ordered Ga0.2Al0.8P (space group #82), biaxially strained by +0.8% in the (001) plane by r2SCAN -> strain energy per atom 1.123 meV/atom, ⟨σ∥⟩ (tension positive) 1.113 GPa
MgPb2S3 (space group #164) by PBEsol -> computed smallest valence-to-conduction band gap at the same k-point 0.709 eV
YScCu2O4 (space group P-3m1) by PBEsol (remark: without LO-TO splitting) -> highest phonon wavenumber at q = 0 (without LO–TO splitting) 733 cm-1
Co3Si (space group #221), biaxially strained by +0.75% in the (111) plane by SevenNet-l3i5 (machine-learned potential) -> strain energy per atom 1.379 meV/atom, ⟨σ∥⟩ (tension positive) 2.748 GPa
CaB2Te4 (space group #66) by SevenNet-0 (machine-learned potential) -> enthalpy of formation -0.31 eV atom⁻¹
ZnAl2SnN4 (space group I-42m) by PBEsol -> enthalpy of formation -0.74 eV atom⁻¹
Ag3Au2 (space group #71) by SevenNet-l3i5 (machine-learned potential) -> incompressibility 109 GPa
Pd4Se (space group #114) by HSE06 (remark: without LO-TO splitting) -> highest phonon wavenumber at q = 0 (without LO–TO splitting) 224 cm-1
ordered AlAs0.5Sb0.5 (space group #25) by r2SCAN -> enthalpy of formation -0.42 eV atom⁻¹
VCa5O6 (space group #12), uniaxial strain ∥ [010]: -1% by r2SCAN (remark: not the ground state) -> net magnetic moment μ 0.25 μB per atom
orthorhombic tridymite (SiO2) (space group C2221) by PBEsol (remark: without LO-TO splitting) -> highest phonon wavenumber at q = 0 (without LO–TO splitting) 1234 cm-1; vs experiment: SiO2 (rutile (stishovite), P42/mnm): highest zone-centre phonon = 967 cm⁻¹ (Raman scattering)
SrPtAs (space group P63/mmc) by rSCAN -> enthalpy of formation -1.13 eV atom⁻¹
ordered HgSe0.5Te0.5 (space group #160), (11-20)-plane biaxial strain: +4.5%, cell clamped out of plane by PET-OMat-S (machine-learned potential) (remark: without LO-TO splitting) -> highest phonon wavenumber at q = 0 (without LO–TO splitting) 134 cm-1
NbO-type WN by LAK -> volume 11.8 Å³/atom; vs experiment: WN (P-6m2): volume = 10.23 Å³/atom (diffraction)
Au2AgZn (space group P4mm) by r²SCAN+SOC -> volume 16.4 Å³/atom
MgGa2SeSTe2 (space group P1) by MACE-MPA-0 (machine-learned potential) -> VRH shear modulus G 16.22 GPa, Hill-averaged Young's modulus 41.64 GPa, Poisson's ratio from the Hill-averaged bulk and shear moduli 0.283, polycrystalline longitudinal elastic wave velocity vl 3.525 km s⁻¹, vt (polycrystal) 1.938 km s⁻¹, ΘD (elastic) 209.1 K
GaIn6P3As4 (space group #160) by PET-OMat-S (machine-learned potential) -> incompressibility 53 GPa
Cd3S2Te (space group #156) by PET-OMat-S+D3(BJ) (machine-learned potential) -> orientation-averaged phonon thermal conductivity at room temperature 2.293 W/mK, κL perpendicular to c at room temperature 2.647 W/mK, lattice thermal conductivity κL along c at room temperature 1.587 W/mK, direction-averaged lattice contribution to the thermal conductivity at room temperature with every element isotopically pure 2.327 W/mK
Cd4PbSeTe4 (space group #139) by r2SCAN (remark: without LO-TO splitting) -> highest phonon wavenumber at q = 0 (without LO–TO splitting) 125 cm-1
rocksalt NaBr by PET-OMAD-S+D3(BJ) (machine-learned potential) -> orientation-averaged phonon thermal conductivity at room temperature 4.493 W/mK, direction-averaged lattice contribution to the thermal conductivity at room temperature with every element isotopically pure 4.529 W/mK; vs experiment: thermal conductivity = 2.5 W/(m K) (298 K)
ordered MgSe0.4Te0.6 (space group #119), using the Mg5S2Te3 cell parameters by LDA -> computed smallest valence-to-conduction band gap at the same k-point 2.272 eV
Al2HgTe4 (space group #82) by PET-OMAD-S (machine-learned potential) -> volume 31.6 Å³/atom
AlHf4N2Te (space group #187) by r2SCAN -> phonon resistivity ρph perpendicular to c at room temperature 27.31 μΩ-cm, phonon-limited electrical resistivity ρc at room temperature 92.97 μΩ-cm, electron-phonon coupling parameter 0.472, electron mean free path (EMFP) at room temperature 5.200 nm
Ni3IrY2 (space group #166) by PBEsol -> enthalpy of formation -0.56 eV atom⁻¹